Calculated properties

NaC (Immm); WC; mean atomic volume: 17.7 Å³/atom; vs measured: volume = 18.05 Å³/atom (diffraction)
FrGaTe2 (francium gallium telluride) (P63/mmc); PET-MAD-S 1.6 (machine-learned potential); mean atomic volume: 35.1 Å³/atom
intermetallic LaCu2Zn2 (I4/mmm), biaxial ε_∥ = +1%, (110) plane; BEEF-vdW; mean atomic volume: 19.2 Å³/atom
Hf2Se4Te2Zr (P3m1); rVV10; mean atomic volume: 27.7 Å³/atom